| compound | symmetry | system | method | remark | result | lab value |
|---|---|---|---|---|---|---|
| ordered GaP0.2As0.8 | Cm | neutral arsenic vacancy defect (site 4 of 4), 30-atom cell | hybrid DFT (HSE06) | - | net spin moment of the cell 1 μB; largest spin moment on one atom 0.136 μB | - |
| HgSn3 | P63/mmc | (0001) surface, 11.0 Å film | PET-OMAD-S (machine-learned potential) | - | surface energy 0.35 J/m2 | - |
| Rb3InS3 | C2/m | - | rSCAN | - | calculated widest gap near the Fermi level 2.822 eV; calculated gap between filled and empty levels 2.822 eV | - |
| W3S5Se | Cm | - | r²SCAN+D3(BJ) | - | volume 18.4 Å³/atom | - |
| Cs2TiPCl(11-20) surface | P-6m2 | 4.3 Å film | DFT-PBEsol | - | surface energy 0.32 J/m2 | - |
| CsRbSnCl6 | F-43m | neutral rubidium vacancy defect, 36-atom cell | DFT-PBEsol | - | mean outward shift of the defect site's first shell of neighbours 0.087 Å; largest shift of a host atom 0.090 Å | - |
| Ca4SeO3 | Pm-3m | - | MACE-MPA-0 (machine-learned potential) | - | shear modulus (Hill average) 55.02 GPa; Young's modulus (Hill average) 136.0 GPa; highest zone-centre vibration of the computed cell 380.2 cm⁻¹; Poisson's ratio (Hill average) 0.236; longitudinal speed of sound in a polycrystal 6.914 km/s; transverse speed of sound in a polycrystal 4.065 km/s | - |
| ordered W0.75Mo0.25Ge0.25Si1.75 | I4mm | neutral silicon vacancy defect (next to 1 Ge, 4 Si and 5 W), 24-atom cell | DFT-PBEsol | - | density of states within about 0.4 eV of the Fermi level 0.330 states/eV per atom | - |
| Hf3Zr2TiC3N3 | P31m | - | DFT-PBEsol | - | density 10.01 g/cm³; mean distance to the nearest neighbour 2.231 Å; lattice constant a 5.459 Å; lattice constant c 5.423 Å; mean distance from Zr to its 6 nearest neighbours 2.283 Å; mean distance from Ti to its 6 nearest neighbours 2.237 Å | - |
| ordered In0.5Ga0.5Se0.5Te0.5 | R3m | two-dimensional (2D) nanosheet, 3 layers | PBE+D3(BJ) | doubtful | ionization energy 4.67 eV | - |
| ScGeBiTe4 | - | two-dimensional (2D) nanosheet | DFT (LDA) | doubtful | ionization energy 5.95 eV | - |
| ordered Sn0.5Ge0.25Si0.25 | Pmm2 | - | PET-MAD-S 1.6 (machine-learned potential) | - | bulk modulus 53 GPa | - |
| Ga6As5Sb | R3 | aluminum replacing gallium (site 3 of 4), 1 in 12 | r²SCAN+D3(BJ) | doubtful: it includes the strain energy of another functional's geometry | substitution energy -0.31 eV | - |
| TaS2 (tantalum disulphide) | - | two-dimensional (2D) nanosheet | PBE+SOC | - | work function 5.87 eV | - |
| SiGe | Cc | P substituting for Si (next to 3 Ge and 1 Si), 5.56% P | rSCAN | - | calculated widest gap near the Fermi level 0.338 eV; calculated gap between filled and empty levels 0.000 eV | Si0.5Ge0.5 (alloy, amorphous): optical gap 1.43 eV (film, hydrogenated a-Si,Ge:H, about 50 at.% Ge, magnetron sputtered, Tauc plot) |
| ordered InAs0.5Sb0.5(11-20) surface | P3m1 | 8.9 Å film | DFT-PBEsol | - | ionization energy 4.92 eV | - |
| ordered Ga0.8Al0.2P0.4As0.6(1 0 0) surface | I-4m2 | 7.9 Å film | hybrid DFT (HSE06) | - | electron affinity 3.88 eV | - |
| beta-disodium disulfide | P6_3/mmc | - | DFT (r2SCAN) | - | energy of formation -1.03 eV/atom | formation enthalpy -1.03 eV/atom (powder, 298.15 K, experimental value quoted from the National Bureau of Standards tables) |
| BN | P-6m2 | sheet, 2 layers | HSE06@PBE | doubtful | electron affinity 0.96 eV | BN (cubic, F-43m): electron affinity -0.3 eV |
| GaAlBiAs | I2_12_12_1 | - | DFT-PBE | doubtful: it includes the strain energy of another functional's geometry | energy of formation -0.15 eV/atom | - |
| ordered Hf0.5Ti0.5O2(0 1 0) surface | Pc | 10.5 Å film | DFT-PBEsol | - | ionization energy 7.93 eV | - |
| HfSiC2 | R3m | bismuth replacing hafnium, under +2.25% of biaxial strain in the (0001) plane (on the ordered crystal's own axes), 1 in 7 | hybrid DFT (HSE06) | doubtful: the moment doesn't fit the electron count, so bands are partly filled on this k-mesh | calculated widest gap near the Fermi level 1.805 eV; calculated gap between filled and empty levels 0.000 eV; net spin moment of the cell 0.750 μB; largest spin moment on one atom 0.057 μB | - |
| Ga2Te3 (gallium sesquitelluride) | Cc | - | HSE06@PBE | - | calculated band gap 1.34 eV | Ga2Te3 (F-43m): band gap 1.08 eV (optical absorption edge) |
| Ca2Pb3Sb3 | P-4m2 | - | PET-OMat-S (machine-learned potential) | - | elastic constant C44 4.32 GPa; highest zone-centre vibration of the computed cell 146.7 cm⁻¹ | - |